First-principles data

Crystal & Symmetry & System & Theory & Remark & Result & experiment \\
\hline
ZnN6 & C2 & - & DFT (LDA) & - & computed lowest direct band-gap energy E_dir 3.837 eV & - \\
wurtzite-stannite Cu₂MgSiS₄ & - & ε_biax = +0.5% in the (001) plane & DFT-r2SCAN & - & computed lowest direct band-gap energy E_dir 2.184 eV & unstrained Cu2MgSiS4 (orthorhombic, Pmn21): band gap 3.2 eV \\
ZnHg₂SeTe₂ & Imm2, no. 44 & 3 GPa & r2SCANh+SOC & - & computed lowest direct band-gap energy E_dir 0.377 eV & - \\
NbLa₂LiO₆ & P2₁/c, no. 14 & - & r2SCANh & - & computed lowest direct band-gap energy E_dir 5.015 eV & - \\
yavapaiite-type BaGeP₂O₈ & - & - & DFT-HSE06 & - & computed lowest direct band-gap energy E_dir 6.648 eV & - \\
BaSr₂BN₃ & P4/mmm, no. 123 & - & rSCAN & - & computed lowest direct band-gap energy E_dir 0.376 eV & - \\
TaSc₂LiO₆ & R3, no. 146 & +2.25% biaxial (0001) strain at constant perpendicular cell length & GW (G0W0@PBEsol) & - & computed lowest direct band-gap energy E_dir 6.242 eV & - \\
K2ZnSe2 & Ibam & on the lattice of K2ZnTe2 & DD-RSH-CAM & - & computed lowest direct band-gap energy E_dir 3.464 eV & - \\
ZnMgO₂ & Pmmn, no. 59 & ε_biax = +1% in the (100) plane & DFT (LDA) & - & computed lowest direct band-gap energy E_dir 2.787 eV & ZnMgO2 (alloy, P63mc): band gap 4.5 eV (film) \\
NaAgF6 & R-3m & at 1.5 GPa & M06 & - & computed lowest direct band-gap energy E_dir 4.326 eV & - \\
NaKSeO4 & I-4 & - & DSH & - & computed lowest direct band-gap energy E_dir 9.521 eV & - \\
zinc-blende CdTe & F4̄3m, no. 216 & uniaxial strain ∥ [110]: +1.6%, transverse dimensions constant & DFT-r2SCAN & - & computed lowest direct band-gap energy E_dir 1.082 eV & unstrained CdTe (F-43m): band gap 1.5 eV (bulk) \\
WAl₆O₁₂ & R3̄, no. 148 & - & DFT-HSE06 & - & computed lowest direct band-gap energy E_dir 4.709 eV; m_h* (harmonic average over directions) 0.979 m₀ & - \\
CdIn₂F₄ & I4/mmm, no. 139 & +3.6% biaxial (001) strain at constant perpendicular cell length & rVV10 & - & computed lowest direct band-gap energy E_dir 1.535 eV & - \\
HgNO₂ & P2₁/c, no. 14 & 3 GPa & HSE06+D3(BJ) & - & computed lowest direct band-gap energy E_dir 3.069 eV & - \\
Al₂InNAs₂ & Imm2, no. 44 & ε_biax = -2.25% in the (100) plane & DFT-HSE06 & - & computed lowest direct band-gap energy E_dir 1.115 eV; strain energy 12.12 meV per atom; mean biaxial stress (tension positive) -4.436 GPa & - \\
AgLi₂NaI₄ & I4̄2m, no. 121 & -3% strain applied along the [110] axis & PBEsol+D3(BJ) & - & computed lowest direct band-gap energy E_dir 2.956 eV & - \\
TiAuGa & F-43m & - & DD-r2SCANH & - & computed lowest direct band-gap energy E_dir 1.310 eV & - \\
Ge₃S₅Se & Cm, no. 8 & - & B1WC & - & computed lowest direct band-gap energy E_dir 1.118 eV & - \\
Ga₂AlP₂Sb & Cm, no. 8 & - & DFT-r2SCAN & - & computed lowest direct band-gap energy E_dir 1.182 eV & - \\
RbLiSnCl6 & P312 & +1.6% biaxial strain in the (0001) plane, other dimensions held & DFT-HSE06 & - & computed lowest direct band-gap energy E_dir 4.488 eV; strain energy 1.643 meV per atom; mean biaxial stress (tension positive) 0.517 GPa & - \\
PbZrBa₂O₆ & Fm3̄m, no. 225 & uniaxial strain ∥ [111]: +1%, transverse dimensions constant & PBEsol0 & - & computed lowest direct band-gap energy E_dir 4.476 eV & - \\
CuCdAlS3 & Cm & - & DD-r2SCANH+SOC & - & computed lowest direct band-gap energy E_dir 2.271 eV & - \\
BSe & R-3m & +1.6% biaxial strain in the (0001) plane, other dimensions held & evGW0@r2SCAN & doubtful: a control may not isolate what it is meant to, or may not be quite as described & computed lowest direct band-gap energy E_dir 4.126 eV & - \\
SnCd₂GeP₄ & I4̄, no. 82 & ε_biax = +3.6% in the (100) plane & DD-RSH-CAM+SOC & - & computed lowest direct band-gap energy E_dir 0.953 eV & - \\
GaSc₂N₃ & I4/mmm, no. 139 & 6 GPa & M11 & - & computed lowest direct band-gap energy E_dir 6.979 eV & - \\
CaO2 & Cmcm & - & DFT-HSE06 & - & computed lowest direct band-gap energy E_dir 4.963 eV & - \\
Ba2Zn3CdO6 & C2 & - & r2SCAN+D3(BJ) & - & computed lowest direct band-gap energy E_dir 1.692 eV & - \\
Al₂Ga₃P₂Sb₃ & R3m, no. 160 & +6.75% [112̄0]/[11̄00] shear strain & HISS & - & computed lowest direct band-gap energy E_dir 0.819 eV; strain energy 17.33 meV per atom; shear stress τ 3.350 GPa & - \\
wurtzite GaP & - & ε_biax = +0.75% in the (101̄0) plane & DFT-HSE06 & - & computed lowest direct band-gap energy E_dir 2.165 eV & GaP (P63mc): band gap 2.19 eV (nanostructure, film, 10 K, photoluminescence excitation) \\
GaZnCuSe₃ & Cm, no. 8 & - & DFT (LDA) & doubtful: the gap is so narrow that the bands may be crossed or inverted & computed lowest direct band-gap energy E_dir 0.086 eV & - \\
LiTiPdAl & F-43m & - & sX-LDA & - & computed lowest direct band-gap energy E_dir 1.182 eV & - \\